Calculated properties

Formula & Space group & Method & Average volume per atom [A^3/atom] & observed \\
\hline
Sn2CSi5 & Cm & PBEsol & 19.8 & - \\
wurtzite indium(III) nitride & P63mc & r2SCAN & 15.6 & volume 15.39 Å³/atom (diffraction) \\
Rb2SnBrCl5 & I4mm & PBEsol & 29.4 & - \\
BiSbSe2I2 & P21/m & PBE+D3(BJ) & 31.4 & - \\
HfZr2N3 & I4/mmm & SevenNet-l3i5 (machine-learned potential) & 12.1 & - \\
LiBeAs & P4/nmm & MACE-MPA-0 (machine-learned potential) & 14.4 & volume 14.57 Å³/atom (diffraction) \\
HfTiV2O8 & P1 & PET-OMat-S (machine-learned potential) & 11.1 & - \\
Co2Ni3 & Immm & MEAM (force field) & 11.0 & - \\
CdHgSe2 & Pmn21 & Stillinger-Weber (force field) & 27.9 & - \\
VSnSe4 & P2/m & PBE+D3(BJ) & 22.4 & - \\
HfWO5 & Pm & MACE-MPA-0 (machine-learned potential) & 14.6 & - \\
Cd2SeTe & P3m1 & bond-order (force field) & 30.7 & - \\
Al4GaAs5 & Cm & LDA & 22.4 & - \\
CsRb3Pt2Cl12 & P-4m2 & r2SCAN & 28.4 & - \\
Hg5STe4 & Imm2 & PBEsol & 32.6 & - \\
Na3As-type trisodium antimonide & - & PBEsol & 28.8 & volume 29.48 Å³/atom (diffraction) \\
Cd3Hg2SeTe4 & I-4m2 & Stillinger-Weber (force field) & 32.5 & - \\
Co2HfSi2 & I4/mmm & PET-MAD-S 1.6 (machine-learned potential) & 13.1 & - \\
SnGeO4 & P21/c & MACE-MPA-0+D3(BJ) (machine-learned potential) & 10.9 & - \\
Pb2GaNbO6 & P4/mmm & PET-OMat-S (machine-learned potential) & 13.1 & - \\
HfTi3O8 & P-4m2 & PBE & 10.4 & - \\
ZrSi2GeO8 & P2/m & PBE & 9.7 & - \\
zinc-blende CdTe & F-43m & LDA & 33.1 & volume 34.01 Å³/atom (diffraction) \\
ScCl3 (scandium(III) chloride) & R-3 & r2SCAN+D3(BJ) & 25.5 & volume 26.11 Å³/atom (293 K, diffraction) \\